Simulation summary

* TiPtSe3Te (Pm), two-dimensional (2D) nanosheet, 1L: r2SCAN+rVV10 (remark: doubtful) IP 5.0 eV
* CdI2O6 (P212121), sheet, 1 layer: PBE+D3(BJ) IP 6.4 eV
* wurtzite zinc selenide(11-20) slab (P6_3mc), film thickness 6.0 Å: PET-OMAD-S+D3(BJ) (machine-learned potential) surface energy 0.6 J/m2; vs measured: ZnSe (F-43m): surface energy 0.6 J/m² ((110) face, fracture energy, fracture experiments)
* BeAlB, (110) film, about 9 Å thick: DFT (PBEsol) mean density of states in a window of roughly ±0.2 eV centred on E_F 0.110 states/eV per atom
* ordered Bi2Se2.5S0.5 (Pm): PBE+D3(BJ) average bond length from S to its 3 closest atoms 2.749 Å, average bond length from Se to its 3 closest atoms 2.941 Å
* ScTaFe2 (Fm-3m): DFT (PBEsol) cell volume per atom 14 Å³ per atom
* GaAlBi2 (P3m1): optB88-vdW Hill shear modulus 20.56 GPa, Hill-averaged Young's modulus 51.93 GPa, elastic constant C11 66.87 GPa, elastic constant C12 25.63 GPa, elastic constant C13 16.27 GPa, elastic constant C33 78.47 GPa
* HfZrSi2O8 (I-4), point defect N_O (site 1 of 2), 1-in-16 replacement: PW91 (remark: doubtful: it includes the strain energy of another functional's geometry) energy of substitution 4.5 eV
* GaAl2As3(11-20) slab (P3m1), film thickness 10.1 Å: r2SCAN meta-GGA E_vac − E_CBM 4.3 eV
* wurtzite cadmium selenide(11-20) slab (P6_3mc), film thickness 8.6 Å: HSE06@PBE calculated band gap E_g 2.4 eV; vs measured: bulk CdSe (P63mc): band gap 1.7 eV (300 K)
* SiCO4(0 1 0) slab (Cc), film thickness 7.8 Å: DFT (PBE) IP 8.5 eV
* Ni2GeSi (P21/m), (001) surface, 5.7 Å film: DFT (PBE) E_vac − E_F 4.2 eV
* InGaPSb (R3m), neutral H interstitial, 28-atom cell, from the pure elements: revPBE (remark: doubtful: it includes the strain energy of another functional's geometry) energy of formation 0.8 eV
* ordered Hf0.5Zr0.5O2(1 0 0) slab (P2_1), film thickness 10.1 Å: PW91 calculated E_g (direct) 3.491 eV
* CaMgH4(1 0 0) slab (P2_1/m), film thickness 11.5 Å: HSE06+D3(BJ) E_vac − E_CBM 2.8 eV
* BaSe (I4/mmm), neutral Se vacancy, under -0.75% of biaxial strain in the (001) plane, 32-atom cell: DFT-LDA (remark: doubtful: a missing or small moment may come from starting with too little spin, or none) total spin moment per cell 0.000 μ_B, largest on-site spin moment 0.000 μ_B
* MnCr2O4 (manganese chromite) (I4_1md), point defect S_O (site 1 of 2), 1-in-16 replacement: DFT (PBEsol) total spin moment per cell 0.000 μ_B, largest on-site spin moment 4.222 μ_B
* SnSi2Ge3 (P3m1), (11-20) surface, 8.1 Å film, hydrogen-capped: DFT (PBEsol) E_vac − E_CBM 3.4 eV
* ordered NbBr2.5Cl1.5 (Cm): r2SCAN+D3(BJ)-ATM cell volume per atom 28 Å³ per atom
* MgHfB4 (Pmmm), point defect H_i[0], 24-atom simulation cell: r2SCAN meta-GGA largest displacement magnitude among host-lattice atoms 0.089 Å
* Zr5ScVTe2 (Amm2): r2SCAN meta-GGA calculated band gap E_g 0.0 eV
* Ge2Sb4Se3Te5 (Cm): rev-vdW-DF2 hole effective mass (harmonic mean over directions) 0.141 mₑ
* ordered TaSe1.5S0.5 (P3m1): rev-vdW-DF2 mean density of states in a window of roughly ±0.4 eV centred on E_F 0.490 states/eV per atom
* antifluorite diberyllium boride(1 1 1) slab (Fm-3m), film thickness 15.8 Å: DFT (PBE) E_vac − E_F 4.1 eV
* ordered MoS0.75Se1.25 (P3m1), point defect P_Se (site 5 of 5), dopant: P, 20%: B3LYP (remark: doubtful) total spin moment per cell 0.200 μ_B, largest on-site spin moment 0.172 μ_B
* Hf3Sb (P63/mmc), (0001) surface, 10.3 Å film: DFT-LDA E_vac − E_F 4.3 eV
* Ta2CuAl (Pmmm): PET-OMAD-S (machine-learned potential) cell volume per atom 15 Å³ per atom
* chalcopyrite silver gallium telluride: DFT (PBEsol) cell volume per atom 30 Å³ per atom; vs measured: volume 29.51 Å³/atom (diffraction)
* Si2As3PO14 (P1): MACE-MPA-0 (machine-learned potential) compression modulus 123 GPa
* Ga2AlAs3(1 1 0) slab (Cmc2_1), film thickness 11.8 Å: HSE06@PBE E_vac − E_CBM 3.5 eV
* ε-titanium monoxide(10-11) slab, film thickness 9.5 Å: DFT-LDA (remark: doubtful: it includes the strain energy of another functional's geometry) surface energy 2.1 J/m2
* BiSb3Se2Te4 (Cm), point defect Bi_Se[0] (6-fold site), 30-atom simulation cell: PBE+D3(BJ) average outward breathing displacement of the defect's nearest neighbours 0.081 Å, largest displacement magnitude among host-lattice atoms 0.134 Å